Calculated properties

AlGe (space group Pbca) by DFT (r2SCAN) -> mean atomic volume 20.2 Å^3/atom
BiInSe (space group Pnma) by r2SCAN+rVV10 -> mean atomic volume 30.6 Å^3/atom
NbSiAs (space group P4/nmm) by DFT (r2SCAN) -> mean atomic volume 16.2 Å^3/atom; vs experiment: volume 16.04 Å³/atom (diffraction)
VMnFe2 (space group Fm-3m) by DFT (r2SCAN) -> mean atomic volume 12.3 Å^3/atom
Nb7V2O10 (space group P4/mmm) by r2SCAN+U -> mean atomic volume 11.8 Å^3/atom
PtHg4 (space group Im-3m) by DFT (r2SCAN) -> mean atomic volume 24.8 Å^3/atom; vs experiment: volume 23.67 Å³/atom (diffraction)
AcGaO3 (space group R-3c) by DFT (r2SCAN) -> mean atomic volume 12.3 Å^3/atom
BaPb14Ti16SnO48 (space group P4mm) by DFT (r2SCAN) -> mean atomic volume 13.3 Å^3/atom
MgInAlS4 (space group Imma) by r2SCAN+rVV10 -> mean atomic volume 20.2 Å^3/atom
Mg5GeS6 (space group P-3m1) by HSE06+D3 -> mean atomic volume 17.2 Å^3/atom
Te5S (space group C2) by r2SCAN+rVV10 -> mean atomic volume 32.6 Å^3/atom
BiTa7O19 (space group P-6c2) by r2SCANh -> mean atomic volume 12.4 Å^3/atom; vs experiment: volume 12.43 Å³/atom (diffraction)